DFT results

In experiments on VSi2 (P6422), a = 4.56, c = 6.36 Å (C40). According to DFT (PBEsol), C40 VSi2 (P6_422, no. 181) has a lattice constant a of 4.524 Å and a lattice constant c of 6.326 Å.
Experimentally, Na3WO4Cl (P4/nmm) has a = 7.518, c = 5.36 Å (293 K, diffraction). According to PBE+U, Na3WO4Cl (P4/nmm) has a lattice constant a of 7.604 Å and a lattice constant c of 5.411 Å.
When LaBr3 (P63/m) is measured, a = 7.971, c = 4.522 Å. According to r2SCAN meta-GGA, hexagonal LaBr3 has a lattice constant a of 8.072 Å and a lattice constant c of 4.508 Å.
Experimentally, Sr3Ga3TaSi2O14 (P321) has a = 8.293, c = 5.077 Å (single crystal, single-crystal X-ray diffraction). According to DFT-LDA, langasite-type Sr3Ga3TaSi2O14 has a lattice constant a of 8.181 Å and a lattice constant c of 5.015 Å.
In the lab, IrSn2 (Fm-3m) shows a = 6.34 Å (cF12). According to HSE06+D3, cubic IrSn2 (Fm-3m, no. 225) has a lattice constant a of 6.263 Å.
According to DFT (PBE), monoclinic TaCl5 (C2/m, no. 12) has a lattice constant a of 20.511 Å, a lattice constant b of 19.087 Å, a lattice constant c of 6.633 Å and a cell angle β of 91.37 degrees.
Experimentally, RuGe (P213) has a = 4.85 Å (cubic). At the DFT (PBEsol) level, B20 RuGe shows a lattice constant a of 4.830 Å.
Measurements on TiPtSn (F-43m) find a = 6.16 Å (diffraction). At the r2SCAN+D3 level, half-Heusler TiPtSn shows a lattice constant a of 6.160 Å.